Simulation summary

- In2GaSb3 (space group Imm2): PET-OMAD-S (machine-learned potential) (remark: without LO-TO splitting) maximum zone-center phonon frequency (no LO-TO splitting) 201 cm^-1
- 8H-ZnS (space group P63mc): HSE06 V/N 20.0 A^3/atom; vs observed: volume = 19.71 Å³/atom (8-layer polytype, diffraction)
- CrRh2Pt (space group C2/m): PBEsol V/N 13.5 A^3/atom
- CsRb3Pt2H4 (space group Amm2): HISS (remark: doubtful) direction-averaged hole mass mh (harmonic mean) 1.438 m_0
- HfCoZnIn (space group Imm2): r2SCAN+rVV10 V/N 15.7 A^3/atom
- LiTiPtIn (space group F-43m): HSE06 calculated energy band gap 1.37 eV
- BaSr3S4 (space group P4/mmm): PBEsol lowest optical-branch frequency at the BZ center (negative for an imaginary mode) 52.89 cm^-1, mean high-frequency relative permittivity 4.891, lattice thermal conductivity (κxx + κyy + κzz)/3 at room temperature 5.772 W/(m·K), lattice thermal conductivity perpendicular to the c axis at room temperature 6.441 W/(m·K), κL along the c axis at room temperature 4.433 W/(m·K), isotopically pure lattice thermal conductivity κ_pure at room temperature, averaged over x, y and z 5.801 W/(m·K)
- Ga4AlN5 (space group I-4): HISS elastic stiffness c13 169.7 GPa, elastic stiffness c33 317.2 GPa, elastic stiffness c44 183.7 GPa, VRH Poisson's ratio 0.256, empirically predicted hardness HV 19.23 GPa, speed of sound (longitudinal, polycrystalline) 8.259 km s⁻¹